Calculated properties

## fluorite-type SrCl2 [Fm-3m], (110) surface, 17.1 Å film
SCAN results
calculated smallest direct gap: 5.306 eV
measured: bulk SrCl2 (Fm-3m): band gap 7.5 eV (Cl K and L2)

## α-gallia [R$\bar{3}$c]
r²SCAN results
calculated smallest direct gap: 3.199 eV
measured: smallest direct gap 5.3 eV (α (corundum))

## AgNO2 [Imm2], sheet, 3 layers
PBE0@PBE results
calculated smallest direct gap: 3.612 eV

## InGaAlAs$_{3}$(11$\bar{2}$0) surface [P3m1], 10.4 Å slab
HSE results
calculated smallest direct gap: 1.678 eV